Simulation summary

Within DFT-r2SCAN, DyAgSi (space group P-62m, No. 189) is found to have a width of the hyperbolic range of photon energy of 0.00 eV, a chroma C* of 2, a lightness L* of 73.8, a redness a* of 0.00, a yellowness b* of -2 and a share of sunlight that a flat surface absorbs of 51 %.
LaThN2 (space group R-3m, No. 166) was studied in r2SCAN, for the best-conducting or the mean polarisation, where its energy of the lowest plasmon for the best-conducting or the mean polarisation equals 1.96 eV.
10H-carborundum (space group P3m1, No. 156) was studied in DFT-HSE06, where its calculated least direct gap equals 4.12 eV. When SiC (cubic, F-43m) is measured, the smallest direct gap is 6.0 eV (300 K).
Within DFT-r2SCAN, K2NdAs5O15 (space group Cc, No. 9) is found to have a density of 3.87 g/cm³ and an energy above competing phases of 36 meV/atom.
Within Boltzmann equation in r2SCAN+rVV10, CaSnSe2 (space group P4/mmm, No. 123) is found to have a mean width of the phonons, as a share of their frequency, at 300 K by the Boltzmann equation in r2SCAN of 11.70 %.
Within DFT-r2SCAN, rhombohedral lanthanum aluminium oxide (space group R-3c, No. 167) is found to have a lattice thermal conductivity along a at 300 K by the Boltzmann equation in r2SCAN of 9.20 W/(m K), a lattice thermal conductivity along b at 300 K by the Boltzmann equation in r2SCAN of 9.20 W/(m K), a lattice thermal conductivity along c at 300 K by the Boltzmann equation in r2SCAN of 11.50 W/(m K), a free path beyond which half of the heat is carried at 300 K by the Boltzmann equation in r2SCAN of 4.2 nm, a mean lattice thermal conductivity with one isotope of each element at 300 K by the Boltzmann equation in r2SCAN of 9.97 W/(m K) and a share of the heat-carrying phonons' scattering that is by four-phonon collisions at 300 K by the Boltzmann equation in r2SCAN of 9.3 %. In the lab, it shows a thermal conductivity of 11.5 W/(m K) (295 K, dc heated bar) and a thermal conductivity of 9 W/(m K) (295 K).
Within linear response in r2SCAN, B1 scandium monosulphide is found to have an electron-phonon coupling λ of 0.87. As measured, it has an electron–phonon coupling constant of 0.61 (rocksalt, ceramic, by McMillan's formula, specific heat with McMillan formula).
Within r2SCAN+rVV10, pyrite-type MgSe2 is found to have a density of 4.53 g/cm³, an energy above competing phases of -22 meV/atom and a cohesive energy of 3.41 eV/atom.